Calculated properties

rhombohedral IrCo₂NiAl₄ in R3̄m, #166 by MS-B86bl → density of states within about 0.2 eV of the Fermi level 0.234 states/eV per atom, spin polarisation near the Fermi level 32.33 %, largest spin moment on one atom 0.863 μB
trigonal FePtSe in P3̄m1, #164, using the FeNiSe cell parameters by LDA (VWN) → density of states within about 0.2 eV of the Fermi level 0.792 states/eV per atom, spin polarisation near the Fermi level -16.89 %, largest spin moment on one atom 2.439 μB
rhombohedral Pt in R3̄m, #166, +2% biaxial (0001) strain at constant perpendicular cell length by optB88-vdW → density of states within about 0.2 eV of the Fermi level 1.998 states/eV per atom, mean Fermi velocity 3.203 10⁵ m/s
CrB-type YGe by LDA → density of states within about 0.2 eV of the Fermi level 0.491 states/eV per atom, mean Fermi velocity 4.592 10⁵ m/s
tetragonal Ti₂Nb₂MoNi in P4mm, #99, ε_biax = +3% in the (110) plane by LDA → density of states within about 0.2 eV of the Fermi level 1.051 states/eV per atom
tetragonal PtPd₂Al in P4/mmm, #123, using the PtPd₂In cell parameters by HSE06 → density of states within about 0.2 eV of the Fermi level 0.486 states/eV per atom, mean Fermi velocity 5.548 10⁵ m/s
tetragonal Fe₃Pt₄Si in I4/mmm, #139 by optB86b-vdW → density of states within about 0.2 eV of the Fermi level 0.729 states/eV per atom, spin polarisation near the Fermi level -44.14 %, largest spin moment on one atom 2.842 μB
hexagonal Mn3Sn in P63/mmc, at 2 GPa by HSE06 → density of states within about 0.2 eV of the Fermi level 0.478 states/eV per atom, spin polarisation near the Fermi level -59.20 %, largest spin moment on one atom 4.271 μB; vs expt.: Mn3Sn (hexagonal, AB-stacked breathing kagome, P63/mmc) at ambient pressure: ordered moment 3 μB (for Mn, neutron diffraction)
trigonal ZrSeTe in P3m1, #156, ε_biax = -1.2% in the (0001) plane by rev-vdW-DF2 → density of states within about 0.2 eV of the Fermi level 0.293 states/eV per atom, energy relative to the unstrained cell 2.890 meV/atom, mean in-plane stress, positive in tension -1.295 GPa
SrHg2Sn2 in P21/m by OFR2 → density of states within about 0.2 eV of the Fermi level 0.207 states/eV per atom
Ru4IrRhSi2 in P-4m2 by HSE06 → density of states within about 0.2 eV of the Fermi level 0.669 states/eV per atom
tetragonal CdPt₅Pd₂ in I4/mmm, #139, [001], [100] shear strain component = +1.8% by TASK → density of states within about 0.2 eV of the Fermi level 1.072 states/eV per atom
hexagonal Ti₄AlSn in P6̄m2, #187 by LDA → density of states within about 0.2 eV of the Fermi level 1.034 states/eV per atom
orthorhombic NiPt in Pmma, #51, P = 9 GPa by MS1 → density of states within about 0.2 eV of the Fermi level 0.643 states/eV per atom, mean Fermi velocity 3.993 10⁵ m/s, spin polarisation near the Fermi level -34.83 %, largest spin moment on one atom 1.097 μB; vs expt.: Ni0.5Pt0.5 (alloy, Fm-3m) at ambient pressure: ordered moment 0.28 μB (for Ni, magnetic diffuse neutron scattering)
orthorhombic ordered In₀.₅Al₁.₅NSb in Cmm2, #35 by HSEsol → density of states within about 0.2 eV of the Fermi level 0.184 states/eV per atom
tetragonal Zr₂IrPd₃Si₄ in P4̄m2, #115 by r2SCAN → density of states within about 0.2 eV of the Fermi level 0.237 states/eV per atom
orthorhombic MoCr₂Ge in Ama2, #40, ε_biax = -3% in the (010) plane by MS2 → density of states within about 0.2 eV of the Fermi level 0.628 states/eV per atom
B2 PbTe, P = 3 GPa by LDA → density of states within about 0.2 eV of the Fermi level 0.640 states/eV per atom, mean Fermi velocity 7.557 10⁵ m/s
tetragonal In₃CuO in P4/mbm, #127, using the Sc₃CuO cell parameters by LDA → density of states within about 0.2 eV of the Fermi level 0.285 states/eV per atom
hexagonal ordered Hf₂Sc₀.₅Ga₀.₅N in P6̄m2, #187, uniaxial strain ε = -1% along [11̄00] by PBEsol → density of states within about 0.2 eV of the Fermi level 0.598 states/eV per atom, energy relative to the unstrained cell 1.346 meV/atom, uniaxial stress, positive in tension -2.458 GPa
EuMg5 in P6/mmm by r2SCAN → density of states within about 0.2 eV of the Fermi level 0.843 states/eV per atom, spin polarisation near the Fermi level 32.70 %, largest spin moment on one atom 7.044 μB
orthorhombic TaCoNi₂ in Amm2, #38, ε_biax = +3% in the (001) plane by PBEsol → density of states within about 0.2 eV of the Fermi level 0.466 states/eV per atom, energy relative to the unstrained cell 27.80 meV/atom, mean in-plane stress, positive in tension 12.09 GPa
trigonal TiSTe in P3m1, #156 by r2SCAN → density of states within about 0.2 eV of the Fermi level 0.382 states/eV per atom
TiPdNi4 in F-43m, +2.4% uniaxial strain along [001] by LDA → density of states within about 0.2 eV of the Fermi level 1.093 states/eV per atom